Computed values

Within MS-B86bl, NbPd2Al [P4/mmm] is found to have a heat of formation of -0.69 eV atom⁻¹.
ordered In0.75Al0.25As0.5Sb0.5 [P3m1] was studied in rev-vdW-DF2, where its heat of formation equals -0.13 eV atom⁻¹.
Within r2SCAN+D4, defect stannite ZnGa2Se4 [I-42m] is found to have a heat of formation of -0.76 eV atom⁻¹.
TaRh2Zn [Pmmm] was studied in DFT-r2SCAN, where its heat of formation equals -0.59 eV atom⁻¹.
Within PET-OMat-S (machine-learned potential), Hf2PtAl3 [Cmmm] is found to have a heat of formation of -0.63 eV atom⁻¹.
K2CaZrS4 [P2/m] was studied in PET-MAD-S 1.6 (machine-learned potential), where its heat of formation equals -1.95 eV atom⁻¹.
YLu3Sb2Te2 [Cm] was studied in PET-OMAD-S (machine-learned potential), where its heat of formation equals -1.08 eV atom⁻¹.
AgGeP [R3m] was studied in DFT-PBEsol, where its heat of formation equals 0.20 eV atom⁻¹.
Ti2CoAl [F-43m] was studied in DFT-r2SCAN (remark: doubtful), where its heat of formation equals -0.29 eV atom⁻¹.
Within DFT-r2SCAN, Mo2Ru2CN [Pm] is found to have a heat of formation of 0.05 eV atom⁻¹.
MoRh2 [Cmcm] was studied in DFT-r2SCAN, where its heat of formation equals -0.23 eV atom⁻¹.
calcium zirconate (CaZrO3) [R-3] was studied in MACE-MPA-0 (machine-learned potential), where its heat of formation equals -3.41 eV atom⁻¹. Experimentally, CaZrO3 (Pnma) has a formation enthalpy of -1776 kJ/mol, or -3.682 eV/atom (powder, 298.15 K, hydrofluoric acid solution calorimetry).
Within RPA@r2SCAN, Cr2Zn [I4/mmm] (remark: not the ground state; doubtful: it includes the strain energy of another functional's geometry) is found to have a heat of formation of 0.14 eV atom⁻¹.
Cd5ZnS3Se3 [R3] was studied in DFT-PBEsol, where its heat of formation equals -0.61 eV atom⁻¹.
Within DFT-r2SCAN, Sr3CaZn2N3Cl3 [Cm] is found to have a heat of formation of -1.31 eV atom⁻¹.
Within DFT-PBEsol, Zr4C2SbS [P-6m2] is found to have a heat of formation of -1.20 eV atom⁻¹.
Within DFT-r2SCAN, TaW2ReP4 [P-6m2] is found to have a heat of formation of -0.50 eV atom⁻¹.
Os6AlSi [P4/mmm] was studied in MS-PBEl, where its heat of formation equals 0.33 eV atom⁻¹.
Within MS0, Tl3PS3 [R3m] is found to have a heat of formation of -0.31 eV atom⁻¹.
Within DFT-PBEsol, Lu5Co4Cu [P4/mmm] is found to have a heat of formation of -0.23 eV atom⁻¹.
Within DFT-PBEsol, PtNi2Ge4 [R-3m] is found to have a heat of formation of -0.35 eV atom⁻¹.
Within PET-OMat-S (machine-learned potential), Au2HgSiS2Se2 [C2] is found to have a heat of formation of -0.24 eV atom⁻¹.
Within DFT-PBEsol, Zr4TiGa [P4/mmm] is found to have a heat of formation of -0.16 eV atom⁻¹.
ordered Mg0.8Cd0.2O [I4/m] was studied in DFT-r2SCAN, where its heat of formation equals -2.61 eV atom⁻¹.